First-principles data

When monoclinic MnWO4 (manganese tungstate) in P2/c, #13 is calculated with HSEsol (remark: of the electrons alone, at long wavelengths), the optical index n is 2.20 and the linear birefringence is 0.146. When MnWO4 (P2/c) is measured, the refractive index is 2.22 (huebnerite, at 589 nm) and the size of the birefringence is 0.13 (hübnerite, single crystal, at 589 nm).

We ran GGA-PBE on orthorhombic GeP4Rb4Se12 in Pca2_1, #29 and found that its volume is 33.5 Å³ per atom. In the lab, it shows a volume of 30.18 Å³/atom (293 K, diffraction).

We ran revPBE+D3 on cubic FeO4V2 in Fd-3m, #227 (remark: D3 may have made this false) and found that its net spin moment is 0.00 μB/atom. Experimentally, it has a saturation moment per atom of 0.151 μB (spinel, 4 K).

We ran PBE+D3 on alpha-anhydrous borax and found that its E_f is -2.38 eV atom⁻¹. As measured, it has a formation enthalpy of -3291 kJ/mol (triclinic, 298 K).

When zinc-blende CuCl in F-43m is calculated with LDA, the c33 is 83.7 GPa, the c44 is 18.3 GPa and the c66 is 18.3 GPa. In the lab, it shows a C44 of 14.5 GPa (cubic).

We ran PBE+U on ZnMn2O4 in I41/amd (remark: in its own antiferromagnetic order) and found that its net spin moment is 0.00 μB/atom.

When monoclinic CsS2Sb in P2_1/c, #14 is calculated with r2SCAN-L, the unit cell dimension a is 7.879 Å, the length of lattice vector b is 9.818 Å, the unit-cell parameter c is 7.077 Å and the β angle is 100.70 degrees. Measurements on it find a = 7.715, c = 7.059 Å (structure determination, on the paper's own axes).

We ran revPBE+D3 on trigonal Mn4Nb2O9 in P-3c1, #165 (remark: D3 may have made this false) and found that its volume is 11.6 Å³ per atom. Experiment gives it a volume of 11.74 Å³/atom (diffraction).